DFT results

Task: estimate the HISS result for Zr3Ti3Ge2As (P-62m) (-1% biaxial strain in the (0001) plane).
Answer: density of electronic states g(E) within roughly 0.2 eV on either side of the Fermi level 0.166 states/eV per atom, strain energy Es 3.138 meV per atom and mean in-plane stress (negative in compression) -2.997 GPa

Q: What does DD-PBE0 give for Mg2 O1 S3 (P2₁)?
A: The calculated bandgap energy is 3.12 eV.

Task: estimate the LDA result for PdSi (P4/nmm).
Answer: cell volume per atom 13.7 Å³/atom
Experimentally, PdSi (Pnma) has a volume of 14.65 Å³/atom (diffraction).

Task: estimate the MS1 result for Ca1 Se2 Zr1 (P6₃/mmc).
Answer: cell volume per atom 23.0 Å³/atom